Computed values

We ran r2SCAN on rhombohedral LiCaAl₂ (R-3m, rhombohedral) and found that its calculated bandgap energy is 0.00 eV.

When trigonal LiYMgAs₂ (P3m1, trigonal) is calculated with HSE06, the ε_∞ is 9.29, the minimum optical phonon frequency at q = 0 is 114 cm-1 and the frequency of the highest optical mode at the Γ point (LO–TO splitting included) is 368 cm-1.

When α-UO₃ (P-3m1, trigonal) is calculated with r2SCAN, the crystal density is 9.29 g/cc, the signed distance to the hull of all other phases (positive above) is 66 meV/atom and the crystal binding energy relative to isolated atoms is 6.67 eV atom⁻¹. Experimentally, it has a density of 7.3 g/cm³ (α, hexagonal).

When cubic Cs₂Sn₂S₅ (P-43m, cubic) is calculated with r2SCAN+rVV10 with independent particles and HSE06's gap, at long wavelengths, the zero-frequency birefringence at the independent-particle level is 0.000 and the static refractive index in the independent-particle approximation is 1.95.

When orthorhombic PaRhGa₂ (Cmcm, orthorhombic) is calculated with r2SCAN, the lowest Drude plasma frequency in any crystal direction is 1.38 eV, the plasma frequency maximized over polarization directions is 1.95 eV, the rms electron velocity at the Fermi level is 2.54 10⁵ m/s, the resistivity scaling figure of merit ρ_0 × λ is 42.0 10⁻¹⁶ Ω m², the best-axis ρλ product is 34.7 10⁻¹⁶ Ω m² and the resistivity scaling figure of merit ρ_0 × λ (worst axis) is 59.4 10⁻¹⁶ Ω m².

We ran r2SCAN on tetragonal NaAlS₂ (I-42d, tetragonal) and found that its ε_∞ is 3.80.

When rhombohedral PdTe (R-3m, rhombohedral) is calculated with vdW-DF-cx, the crystal density is 8.72 g/cc, the signed distance to the hull of all other phases (positive above) is 67 meV/atom and the Fermi-level density of states is 0.55 per eV per atom. Experiment gives PdTe (kotulskite, nickeline type, P63/mmc) a density of 9.18 g/cm³.

When monoclinic NbOI₂ (C2, monoclinic) is calculated with rev-vdW-DF2, the calculated lowest direct bandgap is 0.68 eV.

When orthorhombic SrZnSnSe₄ (I222, orthorhombic) is calculated with r2SCAN, the E_f is -1.08 eV atom⁻¹.

When trigonal NaB₂AsO₆ (P-31c, trigonal) is calculated with r2SCAN, the volume is 9.8 Å³ per atom.

When tetragonal Ti₂Rh (I4/mmm, tetragonal) is calculated with r2SCAN+rVV10, the crystal density is 7.29 g/cc, the signed distance to the hull of all other phases (positive above) is -48 meV/atom, the crystal binding energy relative to isolated atoms is 5.86 eV atom⁻¹ and the Fermi-level density of states is 0.40 per eV per atom. Measurements on Ti2Rh (phase not stated) find a density of 6.76 g/cm³.

When monoclinic Ca(SCN)₂ (C2/m, monoclinic) (start: r²SCAN) is calculated with GW (G0W0@r2SCAN), the calculated bandgap energy is 5.32 eV.

When rhombohedral LiAgGe₂Te₃ (R3m, rhombohedral) (gap: HSE06, wavelength: 589, thickness: 500) is calculated with r2SCAN+rVV10 with independent particles and HSE06's gap, where absorption reaches 1 per μm (remark: by direct transitions alone, 0.17 eV above the indirect gap), the E(α = 1 μm⁻¹) is 1.37 eV.

We ran r2SCAN+rVV10 on cubic La₂RhIn (Fm-3m, cubic) and found that its E_f is -0.49 eV atom⁻¹.

When cubic LiPdAl₂ (Fm-3m, cubic) is calculated with r2SCAN, the total magnetic moment per atom is 0.00 μB per atom.

When zincospiroffite (Zn₂Te₃O₈) is calculated with r2SCAN, the E_f is -1.28 eV atom⁻¹. In experiments on it, the formation enthalpy is -1722 kJ/mol (powder, 298.15 K, acid-solution calorimetry in 5 N HCl).

We ran r2SCAN on La2YbRh2 (Cmmm) and found that its volume is 26.6 Å³ per atom.

We ran r2SCAN on Ruddlesden–Popper K₂SrTa₂O₇ and found that its conduction-band effective mass is 0.47 m0.

We ran r2SCAN+rVV10 on tetragonal PbBrF (P4/nmm, tetragonal) and found that its minimum optical phonon frequency at q = 0 is 44 cm-1, its frequency of the highest optical mode at the Γ point (LO–TO splitting included) is 346 cm-1 and its lowest principal value of static ε_r is 21.35.

When monoclinic SrSeO₃ (P2₁/m, monoclinic) is calculated with r2SCAN+rVV10, the E_f is -2.11 eV atom⁻¹. Experiment gives SrSeO3 (phase not stated) a formation enthalpy of -250.4 kcal/mol, or -2.172 eV/atom (298 K).

We ran r2SCAN on orthorhombic Sc₃NiC₄ (Immm, orthorhombic) and found that its smallest principal plasma frequency ħω_p is 1.61 eV, its solar-weighted absorptance of a planar surface is 53 %, its plasmonic quality factor −ε_1/ε_2 at 633 nm is 0.16, its reflectance R at λ = 633 nm is 46 % and its visible light transmittance of a 10 nm thick film is 46 %.

We ran HSE06 on KAu2Bi (P4/nmm) and found that its calculated bandgap energy is 0.70 eV.

When C15 LaNi₂ (element: Ni) is calculated with r2SCAN, the average Ni 2p3/2 screening shift is -0.23 eV.

When tetragonal RbCuMgSe₂ (I-4m2, tetragonal) is calculated with HSE06, the volume is 25.3 Å³ per atom.

We ran r2SCAN on orthorhombic Nd₁₄Ti₁₅O₃₉S₁₂ (Cmm2, orthorhombic) and found that its crystal density is 5.10 g/cc and its signed distance to the hull of all other phases (positive above) is 21 meV/atom.

We ran PBEsol on tetragonal RbIr₄Si₃ (P4/mmm, tetragonal) and found that its electrical resistivity due to phonon scattering at 300 K along the least resistive direction is 9.33 μΩ-cm, its resistivity anisotropy ρ_max/ρ_min is 5.42, its ρ_ph(77 K) from Ziman's resistivity formula is 2.15 μΩ-cm, its phonon-limited TCR at 300 K is 0.37 % per K, its Drude relaxation time at 300 K is 23.6 fs and its ħω_p (PBEsol) is 4.02 eV.

We ran PBE on orthorhombic NiTa₂S₅ (Cmcm, orthorhombic) and found that its calculated bandgap energy is 0.00 eV. Measurements on it find a band gap of 0.27 eV (orthorhombic layered Cmcm, single crystal, infrared spectroscopy).

When monoclinic Sn₃Se₂Br₂ (C2/m, monoclinic) is calculated with the Wannier-Mott model (on r2SCAN's masses and permittivity), the a_exc (Wannier-Mott) is 34.3 angstrom and the exciton binding energy in the hydrogenic Wannier model is 0.020 eV.

We ran r2SCAN+rVV10 on orthorhombic Ba₃Au₂F₄ (Cmmm, orthorhombic) and found that its E_f is -3.02 eV atom⁻¹.

When tetragonal Zr₅F₁₆ (P4/nnc, tetragonal) is calculated with HSE06, the calculated lowest direct bandgap is 1.85 eV and the crystal density is 5.13 g/cc.

We ran r2SCAN on orthorhombic HfTc₄Ga (Cmmm, orthorhombic) and found that its crystal density is 11.75 g/cc, its signed distance to the hull of all other phases (positive above) is -27 meV/atom, its crystal binding energy relative to isolated atoms is 6.06 eV atom⁻¹ and its Fermi-level density of states is 0.37 per eV per atom.

When tetragonal CsClF (I4/mmm, tetragonal) is calculated with HSE06, on the structure from r2SCAN, the optical dielectric constant ε_∞ calculated with HSE06 is 2.52.